First-principles data

Cs2H2FBr3 in Fmm2 | hybrid DFT (HSE06) | calculated direct band gap 5.154 eV
Cu2InGaSe4 in I-42m, No. 121 | r²SCANh | calculated direct band gap 0.768 eV
scheelite-type ScVO4 in I41/a, -0.75% biaxial strain in the (001) plane | DD-r²SCANH | calculated direct band gap 4.407 eV; vs experiment: unstrained ScVO4 (I41/amd): optical gap = 3.49 eV (77 K, lowest band of the luminescence excitation spectrum)
half-Heusler LuNiSb, at a pressure of 12 GPa | hybrid DFT (HSE06) | calculated direct band gap 1.723 eV
2H-carborundum in P63mc, No. 186, uniaxially strained by +0.5% along [11-20] | hybrid DFT (HSE06) | calculated direct band gap 5.056 eV; vs experiment: unstrained SiC (cubic, F-43m): smallest direct gap = 6.0 eV (300 K)
TiGe3C4 in R3m, No. 160, with the lattice vectors of TiSi3C4 | HSEsol | calculated direct band gap 2.495 eV
ordered Sn0.25Si0.75 in R-3m, No. 166, with the lattice vectors of GeSi3 | hybrid DFT (HSE06) (remark: doubtful) | calculated direct band gap 1.117 eV
Zn2SnGeP4 in I-4, No. 82 | PBEsol+D3(BJ) | calculated direct band gap 1.063 eV
MgO in P63/m | GW (G0W0 from HSE06) | calculated direct band gap 6.252 eV; vs experiment: MgO (Fm-3m): band gap = 7.7 eV (direct, optical)
NS (nitrogen monosulfide) in P21/c, No. 14, at a pressure of 3 GPa | HSE06+D3 (remark: doubtful: a label or description may not fit the structure that was computed) | calculated direct band gap 3.331 eV
CsLi2VO4 in I-42m | hybrid DFT (HSE06) | calculated direct band gap 5.226 eV
ordered CaS0.5Se0.5 in R-3m, No. 166, (0001)-plane biaxial strain: -1.5% | rSCAN | calculated direct band gap 3.244 eV
InGaSSe2 in R3m | r²SCAN+D3(BJ) | calculated direct band gap 1.011 eV
CGa4Cl6O in R3m, No. 160 | HSE06+D3(BJ) | calculated direct band gap 3.700 eV | direction-averaged hole mass m_h (harmonic mean) 1.035 m₀
Ga2Al2PAs3 in Fmm2, No. 42, (001)-plane biaxial strain: -0.75% | hybrid DFT (HSE06) | calculated direct band gap 2.135 eV
Cs4Sn3PbSb4 in P3m1, No. 156 | r²SCANh | calculated direct band gap 0.632 eV